First-principles data

crystal & symmetry & theory & result & measured \\
\hline
SiN2 & Pa-3 & DFT-r2SCAN & clamped-ion permittivity ε$_{∞}$ computed with the r2SCAN functional 5.19 & - \\
Au$_{2}$O (gold(I) oxide) & No. 224 & r2SCAN+rVV10 & formation enthalpy 0.08 eV atom⁻¹ & - \\
LaNi2O3(NO2) & P-1 & r2SCAN+U & ρ 5.18 g cm⁻³; formation energy with respect to competing phases 156 meV atom⁻¹ & - \\
O$_{2}$P & No. 8 & r2SCAN+rVV10 & bulk modulus 50 GPa & - \\
tetragonal zirconium oxysulfide & No. 129 & DFT-r2SCAN & mean atomic volume 13.8 Å3/atom & ZrOS (P213): volume = 15.40 Å³/atom (diffraction) \\
Fe$_{5}$O$_{8}$Zr & No. 160 & DFT-HSE06 & mean atomic volume 11.3 Å3/atom & - \\
CuI$_{6}$MoV & No. 43 & r2SCAN+U+rVV10 & modulus of elasticity in shear 7 GPa; Young's modulus 19 GPa & - \\
CuLiMn$_{3}$Se$_{4}$ & No. 156 & DFT-HSE06 & calculated VBM–CBM gap 1.98 eV & - \\